DFT results

With PBE0, we obtain for brookite TiO₂ in Pbca, No. 61 ((010) in-plane biaxial strain of +1.6%) a calculated Eg of 4.62 eV. When unstrained TiO2 (brookite, Pbca) is measured, the band gap is 3.2 eV (direct). With PBE0@PBE, we obtain for InAlO₃ in R32, No. 155 a calculated Eg of 4.61 eV. With vdW-DF-cx, we obtain for ScInGe in F-43m (on the lattice of ScAuGe) a calculated Eg of 0.00 eV. Calculations on PrBi2O4I in P4/mmm with PBEsol yield a calculated Eg of 0.00 eV. Calculations on SnSiO4 in I41/a with PBEsol yield a calculated Eg of 1.47 eV. Calculations on Ca₃WO₆ in R3̄, No. 148 with r2SCAN+rVV10 yield a calculated Eg of 3.65 eV. In experiments on Ca3WO6 (P21/c), the band gap is 3.6 eV (powder, diffuse reflectance). With rev-vdW-DF2, we obtain for Sn₆S in P3̄1c, No. 163 a calculated Eg of 0.00 eV. With GW (G0W0@PBE), we obtain for zinc-blende GaN a calculated Eg of 2.88 eV. Measurements on GaN (F-43m) find a band gap of 3.23 eV (zincblende, direct, modulated photoreflectance). Calculations on NaSb in P4/mmm, No. 123 ((001) in-plane biaxial strain of +2%) with PBEsol yield a calculated Eg of 0.00 eV. Experimentally, unstrained NaSb (P21/c) has a band gap of 0.82 eV. With HSE06, we obtain for a 2D form of ordered TiS₀.₂₅Se₁.₇₅ a calculated Eg of 0.00 eV. Calculations on h-BN in P6₃/mmc, No. 194 with PW91 yield a calculated Eg of 3.52 eV. Measurements on it find a band gap of 6.4 eV (hexagonal, approximate). With HSE06, we obtain for ordered ZnTe₀.₅S₀.₂₅Se₀.₂₅ in C2, No. 5 (Amm2 ordering) a calculated Eg of 1.92 eV. With PBE, we obtain for ordered Hf₀.₅Zr₀.₅S₂ in P4̄m2, No. 115 a calculated Eg of 0.83 eV. With SCAN, we obtain for Pb2GeSe3 in P-3m1 (+1% biaxial strain in the (10-10) plane) (remark: doubtful: the gap is so narrow that the bands may be crossed or inverted) a calculated Eg of 0.11 eV. Calculations on CuBiNCl in R3m, No. 160 with PBE yield a calculated Eg of 0.30 eV. Calculations on Ba₃CaSb₂O in P4/mmm, No. 123 with r2SCAN yield a calculated Eg of 0.00 eV.